Ni3Ge2Si3As6 [I-43m] | GGA-PBE | ΔHf 0.00 eV per atom
monoclinic Ge3 N8 Si1 Sn1 Zr1 [Pm, monoclinic] | optB88-vdW (remark: doubtful) | hole effective mass (harmonic mean over directions) 1.495 m0
alpha-cristobalite SiO2 [P41212] | WC | relative energy vs. the P1 polymorph -44.54 meV per atom
cubic K2SiF6 [Fm-3m, cubic] | GGA-PBE (remark: doubtful: it includes the strain energy of another functional's geometry) | ΔHf -3.19 eV per atom [expt.: formation enthalpy -2956 kJ/mol (298 K)]
FeAsS [P21/c], -3% biaxial strain in the (100) plane | GGA-PBE (remark: doubtful) | average electron effective mass 2.16 m0
BaSrTi2O6 [Pm], -3% uniaxial strain along [100] | HSE | calculated energy band gap 3.31 eV [expt.: Ba0.5Sr0.5TiO3 (alloy, Pm-3m): optical gap 3.96 eV (film)]
CoCu [P-6m2] | GGA-PBEsol | cell volume per atom 11.0 Å³/atom
rock-salt SnS [Fm-3m, cubic] | PET-MAD-S 1.6 (machine-learned potential) | isotropic shear modulus μ (Hill approximation) 28.00 GPa | modulus of elasticity (Hill average) 72.01 GPa | C11 131.0 GPa | C12 18.58 GPa | C44 16.85 GPa | Poisson's ratio (Hill) 0.286 [expt.: SnS (Pnma): shear modulus 23.1 GPa (at room temperature, from the speeds of sound, on a sintered polycrystal), Young's modulus 39.6 GPa (ultrasonic pulse echo), Poisson's ratio 0.251 (polycrystal, 97% dense, ultrasonic longitudinal and transverse speeds)]
cubic BaTiO3 [Pm-3m, cubic], +2% biaxial strain in the (001) plane | DFT-LDA | calculated smallest valence-to-conduction band gap at the same k-point 1.773 eV [expt.: unstrained BaTiO3 (Pm-3m): band gap 3.41 eV (thermal gap from high-temperature equilibrium conductivity (above 600 C), conductivity minimum vs PO2)]
tetragonal Br1 Hg1 [I4/mmm, tetragonal], +1.6% uniaxial strain along [100] | r2SCAN+D3(BJ) | average electron effective mass 0.35 m0
Hg6SSe2Te3 [P3m1], +3.6% shear strain between [0001] and [1-100] | PET-OMat-S (machine-learned potential) | strain energy Es 1.570 meV per atom | shear stress τ 0.423 GPa
VCl2 [C2/m], -3% biaxial strain in the (001) plane | PBE+D3(BJ) | unit cell dimension a 5.651 Å | unit-cell parameter b 3.473 Å | unit cell dimension c 5.962 Å | theoretical density 3.461 g/cm3 | mean nearest-neighbour distance 2.430 Å | shortest V–neighbor distance in the first coordination shell 2.430 Å [expt.: unstrained VCl2 (P-3m1): density 3.09 g/cm³ (293 K)]
orthorhombic O5 Ta2 [Cmmm, orthorhombic] | GGA-PBE | softest optical mode frequency at q = 0 (negative if unstable) -33.06 cm^-1
Cd3Zn3SeTe5 [Cm] | GGA-PBEsol | hole effective mass (harmonic mean over directions) 0.131 m0
NbN [Fm-3m] | rev-vdW-DF2 | cell volume per atom 10.7 Å³/atom [expt.: volume 10.47 Å³/atom (diffraction)]
tetragonal In1 Pd1 Si1 [I4mm, tetragonal] | PET-OMat-S (machine-learned potential) | C11 73.24 GPa | C12 74.66 GPa | C13 68.27 GPa | C33 85.39 GPa | C44 -19.33 GPa
monoclinic Au9 Hg1 Sn2 [C2, monoclinic] | r²SCAN | calculated energy band gap 0.00 eV
FeNiB2 [Imma], +4.5% biaxial strain in the (001) plane | GGA-PBEsol | magnetic moment per atom 0.20 μB per atom
rhombohedral Ga2 In2 P1 Sb3 [R3m, rhombohedral], +4.5% uniaxial strain along [11-20] | PET-OMAD-S (machine-learned potential) | cell volume per atom 29.6 Å³/atom
γ-MoC [P-6m2, hexagonal] | LAK | cell volume per atom 10.6 Å³/atom
orthorhombic Al2 Ta1 [Cmmm, orthorhombic] | MACE-MPA-0 (machine-learned potential) | ΔHf -0.23 eV per atom
Al6N5P [P-6m2] | HSE06@PBE | calculated smallest valence-to-conduction band gap at the same k-point 2.274 eV
tetragonal Au2 S4 Sn1 Zn1 [I-4, tetragonal] | vdW-DF-cx | ΔHf -0.31 eV per atom
Sc2AlGaO6 [R3], +2.4% biaxial strain in the (0001) plane | GGA-PBEsol | calculated energy band gap 4.22 eV